Crystal & Symmetry & System & Functional & Remark & Result & measured \\
\hline
Li₂TlGaSe₄ & I4̄ & - & RS-DDH & - & theoretical largest gap near E_F 2.393 eV; theoretical occupied-unoccupied gap 2.393 eV & - \\
SrNb₂O₆ & C2/m & substitutional Cl impurity at the O site (Cl_O) (site 1 of 3), substitution level 1/18 & DD-PBE0 & - & theoretical largest gap near E_F 3.503 eV; theoretical occupied-unoccupied gap 2.348 eV; M_tot per cell 1 Bohr magnetons; largest local magnetic moment (spin contribution) 0.763 Bohr magnetons & undoped SrNb2O6 (P21/c): band gap 4.18 eV (powder, UV-vis diffuse reflectance absorption edge) \\
InAl₇PAs₇ & Cm & neutral missing Al atom (v_Al) (site 1 of 5), 32-atom host supercell & HSE & - & theoretical largest gap near E_F 1.281 eV; theoretical occupied-unoccupied gap 0.000 eV & - \\
rock-salt CdS & Fm3̄m & substitutional Lu impurity at the Cd site (Lu_Cd), Lu doping level: 3.7% & TASK & - & theoretical largest gap near E_F 1.417 eV; theoretical occupied-unoccupied gap 0.000 eV & undoped CdS (wurtzite, zincblende): band gap 2.42 eV (300 K, direct) \\
Cu₂In₂S₃Te & C2 & substitutional Pb impurity at the Cu site (Pb_Cu), substitution level 1/8 & r²SCAN & - & theoretical largest gap near E_F 0.436 eV; theoretical occupied-unoccupied gap 0.000 eV & - \\
Mn₃WO₆ & R3̄ & neutral O self-interstitial (Oᵢ), 40-atom host supercell & HSE & not the ground state & theoretical largest gap near E_F 2.393 eV; theoretical occupied-unoccupied gap 2.393 eV; M_tot per cell 58 Bohr magnetons; largest local magnetic moment (spin contribution) 4.394 Bohr magnetons & - \\
2H-SnS2 & P-3m1 & Bi substituting for Sn, 1 in 9 & LDA (VWN) & doubtful & theoretical largest gap near E_F 0.809 eV & undoped SnS2 (P-3m1): band gap 2.17 eV \\
Pb₄Sn₂STe₅ & P3m1 & substitutional Bi impurity at the Te site (Bi_Te) (site 3 of 5), substitution level 1/20 & rev-vdW-DF2 & - & theoretical largest gap near E_F 0.316 eV; theoretical occupied-unoccupied gap 0.000 eV & - \\